Computed values

Crystal, Symmetry, Theory, Volume per atom [Å³ per atom], experiment
beta-Sn3N4, -, DFT (PBEsol), 17, -
zinc-blende InSb, F-43m, revTPSS, 35, volume 33.85 Å³/atom (diffraction)
GaAlAs2, P4/mmm, r2SCAN+rVV10, 18, -
Rh, Fm-3m, DFT (PBE), 14, volume 13.75 Å³/atom (diffraction)
WGe2, I4/mmm, DFT (r2SCAN), 15, -
InCr2VO8, C2/m, PBE+U, 16, -
epsilon-Fe, -, DFT (LDA), 10, "Fe (Im-3m): volume 11.78 Å³/atom (298 K, diffraction)"
Rb2PdF6, Fm-3m, DFT (r2SCAN), 17, volume 17.48 Å³/atom (diffraction)